Computed values

monoclinic SrGa2Br4 in C2/m, No. 12 by r²SCAN+rVV10 => electron density-of-states effective mass 1.7 m₀, effective density of states at the conduction band edge at 300 K 5.6e+19 cm⁻³, energy separation to the next conduction band 0.45 eV, effective hole mass 1.9 m₀, valence band DOS mass 2.9 m₀, VB effective density of states at 300 K 1.2e+20 cm⁻³
tetragonal MgZr2Ni2 in P4/mbm, No. 127 by r2SCAN => plasma energy 3.19 eV, root-mean-square Fermi velocity 3.20 ×10⁵ m/s, product of resistivity and mean free path 17.2 ×10⁻¹⁶ Ω m², minimum plasma energy ħω_p 2.79 eV, ω_p,max 3.88 eV, ρλ along the most favorable axis 12.8 ×10⁻¹⁶ Ω m²
triclinic MgV4O4(PO4)4 in P-1, No. 2 by r²SCAN+U => VB effective density of states at 300 K 9.5e+19 cm⁻³, energy separation to the next valence band of the same spin 0.11 eV, energy offset to the valence-band maximum of the other spin channel 1.42 eV
orthorhombic ordered Hg0.5Zn0.5S in Pmn2_1, No. 31 by r2SCAN => CBM effective mass 0.13 m₀
tetragonal SrRhIrSi2 in I-4m2, No. 119 by r2SCAN => elastic stiffness C11 263 GPa, elastic stiffness C12 102 GPa, elastic stiffness C13 54.1 GPa, elastic stiffness C33 103 GPa, elastic stiffness C44 86.4 GPa, elastic stiffness C66 125 GPa
monoclinic Cs3Y2BiSe6 in C2/m, No. 12 by r²SCAN shifted to the HSE06 gap with spin–orbit coupling => index of refraction at 589 nm for light polarized perpendicular to the ab-plane 2.61, refractive index along the b axis at 589 nm 2.84, refractive index for 589 nm light polarised parallel to the a-axis 2.84
zircon ScVO4 by r2SCAN => shear modulus of elasticity 47.2 GPa, elastic modulus 129 GPa, Poisson's ratio 0.37, density 3.78 g cm⁻³, incompressibility K 164 GPa, A_U 1.9; vs experiment: density 3600 kg/m³, bulk modulus 178 GPa (zircon, 300 K, high-pressure powder XRD)
CaPb3Zr4O12 in P1 by r2SCAN => number of electrons in occupied 2p states per O atom 5.0, centroid of the occupied O 2p PDOS (E_VBM = 0) -2.42 eV
trigonal ordered Mg3.5Zn0.5Pd in P3m1, No. 156 by r2SCAN => reflection dip wavelength λ_dip 690 nm, R_min at the reflectivity dip 68 %
monoclinic CsUBr5 in C2/c, No. 15 by r²SCAN+U => number of electrons in occupied 5p states per Cs atom 6.0, centroid of the occupied Cs 5p PDOS (E_VBM = 0) -7.13 eV, number of electrons in occupied 6d states per U atom 2.2, number of electrons in occupied 5f states per U atom 2.8, centroid of the occupied U 5f PDOS (E_VBM = 0) -0.57 eV, number of electrons in occupied 4p states per Br atom 5.3
monoclinic SrGeRuO5 in C2/c, No. 15, 99Ru Mössbauer spectrum by r2SCAN => Ru IS vs. Ru metal -0.31 mm/s, Ru quadrupole coupling constant 0.41 mm/s, zz component of the Ru electric-field-gradient tensor in its principal axis system 5.27 ×10²¹ V/m², asymmetry parameter η of the Ru EFG tensor 0.31
orthorhombic Hf3Mn4P4 in Immm, No. 71 by r2SCAN => elastic stiffness C44 91.8 GPa, elastic stiffness C55 101 GPa, elastic stiffness C66 111 GPa
C16H18Cu3N2O18P4 in P-1 by r²SCAN+rVV10 => d_NN(Cu–O) 1.91 angstrom
tetragonal Y5P4O in I4, No. 79 by r2SCAN => absorptive part of the interband relative permittivity at 0.5 eV 11, absorptive part of the interband relative permittivity at 0.75 eV 7.7, absorptive part of the interband relative permittivity at 1 eV 3.6, absorptive part of the interband relative permittivity at 1.25 eV 1.5, absorptive part of the interband relative permittivity at 1.5 eV 1.2, absorptive part of the interband relative permittivity at 2 eV 6.1
orthorhombic Sr2CoGaO5 in Cmc2_1, No. 36 by r²SCAN+U => shear modulus of elasticity 53.2 GPa, elastic modulus 137 GPa, Poisson's ratio 0.29, density 5.45 g cm⁻³, incompressibility K 105 GPa, A_U 0.64
tetragonal LaRu2Ge2 in I4/mmm, No. 139 by r2SCAN => ⟨ε_2^inter⟩ (800–2500 nm) 20